DFT results

| Crystal | Space group | System | Method | Cell volume per atom [Å3/atom] | observed |
|---|---|---|---|---|---|
| Hg3SeTe2 | P3m1 | -1.2% uniaxial strain along [0001] | PBEsol | 32 | - |
| InGa2N3 | Cm | +2% biaxial strain in the (100) plane | GFN1-xTB (tight binding) | 15 | - |
| rock-salt ScS | Fm-3m | +3% biaxial strain in the (111) plane | PBEsol | 18 | unstrained ScS (Fm-3m): volume = 17.23 Å³/atom (diffraction) |
| LiCuF2 | P4/mmm | - | PBEsol | 10 | - |
| Ag3Ni2In | P-6m2 | +2% biaxial strain in the (0001) plane | PBEsol | 16 | - |
| NaPb | P4/mmm | - | PET-MAD-S 1.6 (machine-learned potential) | 28 | NaPb (I41/acd): volume = 31.04 Å³/atom (diffraction) |
| fluorite cadmium difluoride | Fm-3m | - | r2SCAN | 13 | volume = 13.03 Å³/atom (diffraction) |
| ε-FeSi-type nickel monosilicide | - | - | SCAN | 11 | NiSi (Pnma): volume = 12.10 Å³/atom (diffraction) |